Calculated properties

PET-OMat-S (machine-learned potential) predicts that Zn₂HgCdMg₂Te₆ (P2, monoclinic) (-2.4% (001) biaxial strain) (remark: without LO-TO splitting) has a highest Γ-point phonon frequency of 275 cm⁻¹.

PET-MAD-S 1.6+D3(BJ) (machine-learned potential) gives SrGa2S2Se2 (Cccm) a bulk elastic modulus of 39 GPa.

MACE-MPA-0+D3(BJ) (machine-learned potential) gives AsSeCl (P2₁/m, monoclinic) an E_f of -0.5 eV per atom.

PBEsol+D3(BJ) gives ZnAsS₃ (C2/m, monoclinic) an atomic volume of 19 Å3/atom.

PBEsol gives Nb₂SrO₆ (C2/m, monoclinic) a G_Hill of 45.89 GPa, an isotropic Young's modulus in the Voigt–Reuss–Hill (VRH) scheme of 118.5 GPa, a max. Γ phonon freq. (computed cell) of 843.2 cm⁻¹, a Poisson's ratio (Hill) of 0.292, a polycrystalline longitudinal sound velocity of 5.768 km/s and an aggregate shear-wave velocity V_S of 3.128 km/s.

HISS predicts that ZrPt2S2Te4 (P3m1) (+0.75% biaxial strain in the (0001) plane) has a theoretical band gap of 0.0 eV.

MS1 predicts that Zn₃CdMg₂O₆ (P3m1, trigonal) has an electron effective mass of 0.26 m0.

r²SCAN+SOC gives RuNbZr (I4mm, tetragonal) a DOS near E_F (about ±0.2 eV) of 0.388 states/eV per atom and an average electron speed at the Fermi level of 5.999 10⁵ m/s.

PET-OMAD-S (machine-learned potential) predicts that BaTe (P6₃/mmc, hexagonal) has a G_Hill of 15.69 GPa, an isotropic Young's modulus in the Voigt–Reuss–Hill (VRH) scheme of 39.67 GPa, an elastic constant C11 of 40.67 GPa, an elastic constant C12 of 20.02 GPa, an elastic constant C13 of 16.47 GPa and an elastic constant C33 of 69.96 GPa.

r²SCAN+D3(BJ) predicts that Hf₃S₂Se₃Te (P3m1, trigonal) (remark: without LO-TO splitting) has a highest Γ-point phonon frequency of 303 cm⁻¹.

LDA predicts that PtCuW₂ (P4/mmm, tetragonal) (remark: doubtful) has a DOS near E_F (about ±0.2 eV) of 0.774 states/eV per atom and an average electron speed at the Fermi level of 3.746 10⁵ m/s.

SG4 gives Mn₂VNb (Cmmm, orthorhombic) a DOS near E_F (about ±0.4 eV) of 0.541 states/eV per atom.

r2SCAN gives AlIn₂BAs₄ (Amm2, orthorhombic) (+2.25% (001) biaxial strain) a strain energy of 7.494 meV atom⁻¹ and an average in-plane stress (σ_xx + σ_yy)/2 (tensile > 0) of 2.254 GPa.

optPBE-vdW predicts that AgYLaCa (P4mm, tetragonal) has an atomic volume of 31 Å3/atom.

PET-OMAD-S (machine-learned potential) gives InAu₂Ag₄ (Cm, monoclinic) an E_f of -0.1 eV per atom.

PBEsol predicts that AlAgSe₂ (P4₂/m, tetragonal) has an atomic volume of 28 Å3/atom. Measurements on AlAgSe2 (I-42d) find a volume of 23.83 Å³/atom (diffraction).